HSE06@PBE run on AlB₃N₄ (space group C2/m), P = 6 GPa finished: calculated lowest direct bandgap = 3.452 eV
GW (G0W0@PBE) run on SnSi₂ (space group I4̄m2) finished: calculated lowest direct bandgap = 0.751 eV
HSE06@PBE run on ordered Sr₀.₂₅Ca₀.₇₅F₂ (space group Pm3̄m), +3% axial strain in the [111] direction finished: calculated lowest direct bandgap = 9.245 eV
optB88-vdW run on SrPbTi2O6 (space group P4/mmm) finished: calculated lowest direct bandgap = 2.056 eV
DFT-r2SCAN run on TiCl₄ (space group P2/c), -2.4% biaxial (001) strain at constant perpendicular cell length finished: calculated lowest direct bandgap = 2.836 eV
GW (G0W0@PBE) run on SnHfO4 (space group I41/a), on the lattice of SnGeO4 finished: calculated lowest direct bandgap = 5.280 eV
HSE06@PBE run on InAlSe3 (space group P63/mmc), at 6 GPa (remark: doubtful: the step to a band edge, which was taken from another method's bands, may not hold here) finished: calculated lowest direct bandgap = 0.936 eV
DFT-r2SCAN run on ordered CdS₀.₇₅Se₀.₂₅ (space group C2/m), (001) in-plane biaxial strain of -0.5% finished: calculated lowest direct bandgap = 0.403 eV
rev-vdW-DF2 run on ScGe₂SbTe₅ (space group P3m1), (0001) in-plane biaxial strain of -1.5% finished: calculated lowest direct bandgap = 0.427 eV
DFT-PBEsol run on CaTaSbO6 (space group F-43m) finished: calculated lowest direct bandgap = 3.151 eV
DFT-PBE run on GeS, 2D form finished: calculated lowest direct bandgap = 1.879 eV
DFT-HSE06 run on RuSbS (space group P21/c) finished: calculated lowest direct bandgap = 1.905 eV
DFT-HSE06 run on Hf2SSe3 (space group P3m1), -2% biaxial strain in the (0001) plane finished: calculated lowest direct bandgap = 1.926 eV; vs expt.: unstrained Hf2SSe3 (alloy, P-3m1): band gap = 1.35 eV (300 K, optical absorption edge)
DFT-PBE run on Pb₃Sn₂Se₂Te₃ (space group I4mm), -1.5% axial strain in the [110] direction finished: calculated lowest direct bandgap = 0.319 eV
PW91 run on ordered Cd₀.₈₇₅Zn₀.₁₂₅S (space group P3m1), (112̄0) in-plane biaxial strain of -0.8% finished: calculated lowest direct bandgap = 1.258 eV
DFT-HSE06 run on SnSc2Se4, sheet finished: calculated lowest direct bandgap = 1.306 eV